formula & space group & case & observed & theory & remark & result \\
\hline
wakefieldite (yttrium orthovanadate) & - & pressure: 6 GPa & YVO4 (zircon, I41/amd) at ambient pressure: band gap 3.8 eV (single crystal, optical absorption and reflectance) & rev-vdW-DF2 & - & computed smallest direct gap 2.917 eV \\
magnesium selenide & Pmmn, #59 & - & MgSe (zincblende, F-43m): band gap 4.0 eV & r2SCAN & - & computed smallest direct gap 3.272 eV \\
silicon ditelluride & I-42d, #122 & uniaxially strained by -1.6% along [001] & - & PBEsol & - & energy relative to the unstrained cell 0.186 meV/atom; uniaxial stress, positive in tension -0.121 GPa \\
Ni2Co & I4/mmm, #139 & - & - & PBEsol & - & volume 10 Å³ per atom \\
VCs2I3F & Immm, #71 & uniaxial strain ∥ [010]: +3%, transverse dimensions constant & - & HSE06 & - & computed band gap 2.9 eV \\
BeS & P42/mnm & +4.5% biaxial strain in the (001) plane & unstrained BeS (F-43m): band gap 5.5 eV & PBEsol & - & computed band gap 3.1 eV \\
CrP & Cmcm & - & - & PBEsol & - & lowest optical phonon at the zone centre (negative if imaginary) 145.7 cm⁻¹ \\
Hg2CdSTe2 & Cm & - & - & PBEsol & doubtful & mean lattice thermal conductivity at 300 K 1.059 W/(m K); mean lattice thermal conductivity at 300 K with a single isotope of each element 1.062 W/(m K) \\
molybdenum diarsenide & C2/m, #12 & starting from the C2/m structure & - & PET-OMAD-S (machine-learned potential) & - & shear modulus (Hill average) 83.84 GPa; Young's modulus (Hill average) 210.7 GPa; Poisson's ratio (Hill average) 0.256; longitudinal speed of sound in a polycrystal 5.578 km/s; transverse speed of sound in a polycrystal 3.192 km/s; elastic Debye temperature 414.5 K \\
Pt3Ag5 & R-3m & - & - & OFR2 & - & volume 16 Å³ per atom \\
WP2 & C2/m & +3.6% shear strain between [100] and [010] & - & EV93 & - & density of states within about 0.2 eV of the Fermi level 0.292 states/eV per atom \\
SnFe6Ge & P4/mmm, #123 & - & - & r2SCAN+rVV10 & - & net moment 2.0 μB per atom \\